1. Cu8Ag16SbP7S32 [I-4, No. 82]: r2SCANh calculated E_gap 1.93 eV
2. Sn2Te5 [C2/m, No. 12]: rev-vdW-DF2 calculated E_gap 0.00 eV
3. Zr16O [P3m1], no spin: r²SCAN calculated E_gap 0.00 eV
4. NbTaO2N2 [C2/m, No. 12]: HSE06 calculated E_gap 3.06 eV
5. In4SiO8 [C2/m, No. 12]: DD-RSH-CAM with spin-orbit coupling calculated E_gap 4.13 eV
6. Mg2CaSb2 [P-3m1, No. 164]: r²SCAN calculated E_gap 1.19 eV
7. Zn3HgS4 [Pmn21, No. 31]: G0W0 with spin-orbit coupling calculated E_gap 2.65 eV
8. Ga3CuPr2 [P6/mmm, No. 191]: r²SCAN (remark: 4f levels left out) calculated E_gap 0.00 eV
9. Ta2Zn3O8 [C2/c, No. 15]: DD-r2SCANH with spin-orbit coupling calculated E_gap 6.43 eV; vs lab value: band gap 4.5 eV (powder, UV-Vis diffuse reflectance)
10. Ga6Ba4O13 [Iba2, No. 45]: HSE06 calculated E_gap 4.49 eV
11. CrCu2S4 [P-42m, No. 111]: HSE06 calculated E_gap 1.13 eV
12. GaCdCuS3 [Cm, No. 8]: DD-RSH-CAM with spin-orbit coupling calculated E_gap 2.00 eV